Computed values

crystal; space group; method; result; measured
C8H18N4O4; P21/c; DFT-HSE06; "calculated E_g^dir 4.58 eV; calculated E_gap with SO coupling 4.58 eV"; -
hexagonal dipotassium hexafluoromanganate; -; r²SCAN+U shifted to the HSE06 gap; "long-wavelength refractive index 1.54; clamped-ion dielectric permittivity ε(∞) 2.38; optical constant n at 589 nm 1.56; Δn (long-wavelength limit) 0.009; birefringence value (Δn) at λ = 589 nm 0.010; ν_d 43"; -
K2AgPdF6; Fm-3m; DFT-r2SCAN; "local magnetic moment on Ag -0.14 μB; local magnetic moment on Pd 0.85 μB"; -
silicon diarsenide; Pnma; r²SCAN+rVV10; formation enthalpy -0.02 eV per atom; SiAs2 (Pbam): formation enthalpy = -11.1 kJ/mol, or -0.03835 eV/atom (298 K, direct synthesis drop calorimetry)
Sc7Rh2Te2; Imm2; DFT-r2SCAN; Fermi-level density of states 0.74 per eV per atom; -
CrV2S4; C2/m; DFT-HSE06; calculated E_g^dir 1.22 eV; -
TaNb2B4; Immm; DFT-r2SCAN; "hyperbolic window width 0.00 eV; mean imaginary dielectric constant ε₂ due to interband transitions at wavelengths of 800 to 2500 nm 34"; -
Ni2HfSi; P63/mmc; DFT-r2SCAN; "λ at the reflectance dip 610 nm; R at the reflectance dip 39 %"; -
MgZrCo2; P4/mmm; DFT-r2SCAN; "L* 79; a* coordinate in CIELAB color space -2; CIE b* 5; colour coordinate C* (CIELAB) 5"; -
NdPd2As2; I4/mmm; DFT-r2SCAN; "unscreened intraband plasma energy 4.43 eV; smallest principal Drude plasma energy ħω_p 4.10 eV; energy of the lowest plasmon mode 14.44 eV; solar absorptance of an opaque sample 46 %; light transmittance τ_v of a 10 nm layer 33 %; hyperbolic window width 0.00 eV"; -
Hf2TiNi3PdAs4; Pm; DFT-r2SCAN; volume per atom 16.1 Å^3/atom; -
Ba2Bi2CuMgF14; C2/c; DFT-r2SCAN; local magnetic moment on Cu 0.77 μB; -